First-principles data

| crystal | symmetry | case | theory | result | measured |
|---|---|---|---|---|---|
| Hf₂ScP | Cmcm, no. 63 | - | PBEsol | density of states N(E) averaged over approximately EF ± 0.4 eV 0.811 states/eV per atom | - |
| Nb2Fe3Pt3 | Pmmm | - | v2-sregTM | density of states N(E) averaged over approximately EF ± 0.4 eV 0.567 states/eV per atom; electron spin polarization in an energy window around EF -52.89 %; maximum site-projected spin moment 2.411 μ_B | - |
| Al₃CuTi₂ | P-6m2, no. 187 | - | revTPSS | density of states N(E) averaged over approximately EF ± 0.4 eV 0.490 states/eV per atom | - |
| Hf₄C₂TeSe | R3m, no. 160 | 1 + 1 superlattice | HSE06 | density of states N(E) averaged over approximately EF ± 0.4 eV 0.130 states/eV per atom | - |
| MgAgCaSr | Pm, no. 6 | 1 + 1 superlattice | r2SCAN | density of states N(E) averaged over approximately EF ± 0.4 eV 0.722 states/eV per atom | - |
| Ba2Ir3Pt | R-3m | - | SOGGA | density of states N(E) averaged over approximately EF ± 0.4 eV 0.831 states/eV per atom; highest zone-center phonon frequency of the computed cell 178.6 cm⁻¹ | - |
| AuBaP | I-4m2, no. 119 | - | r2SCAN | density of states N(E) averaged over approximately EF ± 0.4 eV 0.222 states/eV per atom | - |
| VWB4 | Pmmm | 1 + 1 superlattice | TASK | density of states N(E) averaged over approximately EF ± 0.4 eV 0.398 states/eV per atom | - |
| RuHfSi | P-6m2, no. 187 | - | PBEsol | density of states N(E) averaged over approximately EF ± 0.4 eV 0.679 states/eV per atom; GH 66.82 GPa; E_VRH 180.4 GPa; elastic stiffness c11 336.9 GPa; elastic stiffness c12 233.8 GPa; elastic stiffness c13 102.2 GPa | - |
| CoFeC | P2₁2₁2, no. 18 | 2 + 2 superlattice | PBEsol | density of states N(E) averaged over approximately EF ± 0.4 eV 0.985 states/eV per atom; electron spin polarization in an energy window around EF -39.49 %; maximum site-projected spin moment 1.356 μ_B | - |
| HgCdS₂ | P4/nmm, no. 129 | 4 + 4 superlattice | MS-B86bl | density of states N(E) averaged over approximately EF ± 0.4 eV 0.302 states/eV per atom | - |
| MgZnSi | Pmmn | 2 + 2 superlattice | WC | density of states N(E) averaged over approximately EF ± 0.4 eV 0.201 states/eV per atom | - |
| ZrSi₂ | Cmcm, no. 63 | - | LAK | density of states N(E) averaged over approximately EF ± 0.4 eV 0.248 states/eV per atom | - |
| Cu₂Sc₃ | P-3m1, no. 164 | - | r2SCAN+SOC | density of states N(E) averaged over approximately EF ± 0.4 eV 0.837 states/eV per atom | - |
| InCuV | P4/nmm, no. 129 | - | PBEsol | density of states N(E) averaged over approximately EF ± 0.4 eV 0.568 states/eV per atom | - |
| AlB2-type LuB₂ | P6/mmm, no. 191 | - | SCAN | density of states N(E) averaged over approximately EF ± 0.4 eV 0.262 states/eV per atom | - |
| SrPtSn2Ge | I4mm | - | PBEsol | density of states N(E) averaged over approximately EF ± 0.4 eV 0.294 states/eV per atom | - |
| InCuAu₄ | Cmmm, no. 65 | - | LDA | density of states N(E) averaged over approximately EF ± 0.4 eV 0.294 states/eV per atom | - |
| LaCaTeSe | P4/mmm, no. 123 | 1 + 1 superlattice | PBEsol | density of states N(E) averaged over approximately EF ± 0.4 eV 0.393 states/eV per atom; highest zone-center phonon frequency of the computed cell 223.7 cm⁻¹ | - |
| FeNiCo6Al4 | Pmmm | 2 + 2 superlattice | r2SCAN | density of states N(E) averaged over approximately EF ± 0.4 eV 0.458 states/eV per atom; electron spin polarization in an energy window around EF -28.32 %; maximum site-projected spin moment 2.961 μ_B | - |
| Ir3PtCoNi | Pc | 2 + 2 superlattice | r2SCAN | density of states N(E) averaged over approximately EF ± 0.4 eV 1.075 states/eV per atom; electron spin polarization in an energy window around EF -19.93 %; maximum site-projected spin moment 2.129 μ_B | - |
| PdLaGe₂Si | I4mm, no. 107 | - | WC | density of states N(E) averaged over approximately EF ± 0.4 eV 0.292 states/eV per atom | - |
| MnCrAsP | Pm, no. 6 | 1 + 1 superlattice | HSE12 | density of states N(E) averaged over approximately EF ± 0.4 eV 0.262 states/eV per atom; electron spin polarization in an energy window around EF -41.93 %; maximum site-projected spin moment 3.275 μ_B | - |
| Cu₂Gd | Imma, no. 74 | - | HSE06 | density of states N(E) averaged over approximately EF ± 0.4 eV 0.545 states/eV per atom; electron spin polarization in an energy window around EF 14.40 %; maximum site-projected spin moment 7.204 μ_B | - |
| NbWFe2Co8 | P-4m2 | 2 + 2 superlattice | HSE06 | density of states N(E) averaged over approximately EF ± 0.4 eV 0.441 states/eV per atom; electron spin polarization in an energy window around EF -3.93 %; maximum site-projected spin moment 3.309 μ_B | - |
| V₂Ta Laves phase | Fd-3m, no. 227 | - | vdW-DF2 | density of states N(E) averaged over approximately EF ± 0.4 eV 1.475 states/eV per atom; GH 42.94 GPa; E_VRH 119.4 GPa; elastic stiffness c11 239.1 GPa; elastic stiffness c12 153.3 GPa; elastic stiffness c44 42.97 GPa | shear modulus = 47.8 GPa (10 K, resonant ultrasound spectroscopy); V2Ta (alloy, Im-3m): Young's modulus = 143.8 GPa (295 K, resonant ultrasound spectroscopy) |
| RuFeSrBaO₆ | R-3m, no. 166 | 2 + 2 superlattice | PBEsol | density of states N(E) averaged over approximately EF ± 0.4 eV 0.532 states/eV per atom; electron spin polarization in an energy window around EF 40.51 %; maximum site-projected spin moment 3.348 μ_B | - |
| CrN | Pnma, no. 62 | - | PBEsol | density of states N(E) averaged over approximately EF ± 0.4 eV 0.659 states/eV per atom | - |
| Sc₄As₂BiSb | R-3m, no. 166 | 1 + 1 superlattice | r2SCAN | density of states N(E) averaged over approximately EF ± 0.4 eV 0.198 states/eV per atom | - |
| PdRhLaSbAs | P4/nmm, no. 129 | - | MS2 | density of states N(E) averaged over approximately EF ± 0.4 eV 0.423 states/eV per atom | - |
| Au₂NiFe | P4mm, no. 99 | - | PBEsol+SOC | density of states N(E) averaged over approximately EF ± 0.4 eV 0.792 states/eV per atom; maximum site-projected spin moment 2.764 μ_B; maximum absolute site-resolved orbital moment m_orb 0.063 μ_B | - |
| RuSiTe₄ | Pca2₁, no. 29 | 2 + 2 superlattice | BEEF-vdW | density of states N(E) averaged over approximately EF ± 0.4 eV 0.391 states/eV per atom | - |